1. Ca2Pt6AlB (space group No. 166): DFT (r2SCAN) magnitude of the Al quadrupole coupling constant 16.1 MHz, max. NQR freq. (Al) 4.82 MHz, EFG Vzz (B) -0.35 ×10²¹ V/m², B quadrupolar asymmetry parameter ηQ 0.00, magnitude of the B quadrupole coupling constant 0.345 MHz, max. NQR freq. (B) 0.172 MHz
2. Cs2Ac2PuO6 (space group No. 12): r2SCAN+U magnitude of ms(Pu) with SOC 3.41 Bohr magnetons, total spin magnetic moment with spin-orbit coupling 3.86 μB per formula unit
3. CsTlBr3 (space group R-3): r2SCAN+rVV10 slope of Eg versus pressure -114 meV/GPa, calculated hydrostatic deformation potential of the gap (dE_g/dlnV) 2.10 eV, calculated V(∂Eg^dir/∂V) 1.97 eV, B 18.5 GPa
4. NaCu3F6 (space group No. 65): r2SCAN+U nearest-neighbour Cu–F distance 1.90 Å, nearest-neighbour Na–F distance 2.42 Å
5. FeAlO3 (space group No. 62): r2SCAN+U V/N 8.9 Å³ per atom; vs expt.: FeAlO3 (Pna21): volume 9.82 Å³/atom (30 K, diffraction)
6. K6H4S (space group No. 63): r2SCAN+rVV10 mh* along a 0.73 m_0
7. Hf2Ir3Al9 (space group No. 63): DFT (r2SCAN) shear modulus μ 107 GPa, Young modulus 263 GPa, Poisson's ratio (μ) 0.23, calculated density 8.94 g/cm³, B 163 GPa, Ranganathan–Ostoja-Starzewski anisotropy index 0.02
8. FrRb2Sb (space group No. 225): r2SCAN+rVV10 mean net atomic charge of Fr from Bader analysis 0.63 e, mean net atomic charge of Rb from Bader analysis 0.68 e, mean net atomic charge of Sb from Bader analysis -1.98 e
9. LaAgSn2Se4 (space group No. 10): r2SCAN+rVV10 C44 34.8 GPa, C55 33.3 GPa, C66 20.3 GPa, C15 -16.8 GPa, C25 10.5 GPa, C35 -3.3 GPa
10. PtSnTe (space group No. 29): DFT (r2SCAN) incompressibility 106 GPa
11. SrAg4Sb2 (space group No. 166): DFT (r2SCAN) ⟨ε2^inter⟩ (800–2500 nm) 4.4
12. YBi2IrO8 (space group No. 65): DFT (r2SCAN) max. atomic-sphere spin moment ms 0.74 Bohr magnetons
13. VNiPt2 (space group No. 59): DFT (r2SCAN) 3d-projected local density of states at the Fermi level per eV per vanadium atom 0.86, 3d-projected local density of states at the Fermi level per eV per nickel atom 0.77, 5d-projected local density of states at the Fermi level per eV per platinum atom 0.28
14. Mg3Zn2In2 (space group No. 12): DFT (r2SCAN) heat of formation -0.05 eV per atom
15. CaLaPd4In2 (space group No. 187): DFT (r2SCAN) indium 5s occupation number per atom 1.3, DOS-weighted average of E − EF over occupied In 5s states -5.85 eV, indium 5p occupation number per atom 2.1, DOS-weighted average of E − EF over occupied In 5p states -2.64 eV
16. Bi3AsTe2 (space group No. 15): r2SCAN+rVV10 EFG Vzz (As) 5.01 ×10²¹ V/m², As quadrupolar asymmetry parameter ηQ 0.03, magnitude of the As quadrupole coupling constant 37.7 MHz, max. NQR freq. (As) 18.8 MHz